| Crystal | Space group | System | Theory | V/N [A^3/atom] | expt. |
|---|---|---|---|---|---|
| Ni4B3 | Pnma | +0.8% biaxial strain in the (010) plane | PET-OMAD-S (machine-learned potential) | 8 | unstrained Ni4B3 (Pnma): volume = 8.36 Å³/atom (diffraction) |
| HgPtBi | P4/nmm, tetragonal | at 1.5 GPa | MACE-MPA-0 (machine-learned potential) | 22 | - |
| Pb3Ti2SnO9 | Cm | -1% uniaxial strain along [001] | PBE | 15 | - |
| AgSbO₂ | Pmc2₁, orthorhombic | - | PBE | 15 | - |
| CoPtNi₆ | Pmm2, orthorhombic | - | PBEsol | 11 | - |
| CaCu5-type LaNi₅ | - | -1% biaxial strain in the (0001) plane | LDA | 13 | unstrained LaNi5 (P6/mmm): volume = 14.42 Å³/atom (diffraction) |
| GeSi₂ | Cm, monoclinic | - | GFN1-xTB (tight binding) | 23 | - |
| zincblende SiC | - | +2% uniaxial strain along [001] | PBEsol | 11 | unstrained SiC (F-43m): volume = 10.35 Å³/atom (diffraction) |
| Cu2S | P43212 | +1% uniaxial strain along [110] | r2SCAN+D3(BJ)-ATM | 14 | unstrained Cu2S (P43212): volume = 15.02 Å³/atom (diffraction) |
| Sr₂ScTaO₆ | Pmm2, orthorhombic | - | PBEsol | 13 | - |
| LaYSc2O6 | P-6m2 | - | SevenNet-0 (machine-learned potential) | 15 | - |
| InN | P-6m2, hexagonal | at 3 GPa | PBEsol | 13 | InN (P63mc) at ambient pressure: volume = 15.39 Å³/atom (diffraction) |
| ordered Zr₀.₅Ti₀.₅SiO₄ | Pm, monoclinic | - | SevenNet-l3i5 (machine-learned potential) | 20 | - |
| CoSb3 | Im-3 | - | r²SCAN | 23 | volume = 23.69 Å³/atom (diffraction) |
| SnGe₂Sb₂S₆ | R3m, rhombohedral | - | r2SCAN+rVV10 | 23 | - |
| MgGeO₃ | C2/m, monoclinic | -1.5% biaxial strain in the (001) plane | SevenNet-l3i5 (machine-learned potential) | 10 | unstrained MgGeO3 (C2/c): volume = 10.88 Å³/atom (293 K, diffraction) |